DFT results

Task: estimate the SCAN result for SnHfSSe3 [P3m1].
Answer: harmonic mean of the directional hole effective masses 0.292 m_e

Task: estimate the LDA result for LiNbO3-type MgTiO3 [R3c] (+1% uniaxial strain along [11-20]).
Answer: average volume per atom 10.0 Å^3/atom
As measured, unstrained MgTiO3 (R-3) has a volume of 10.26 Å³/atom (diffraction).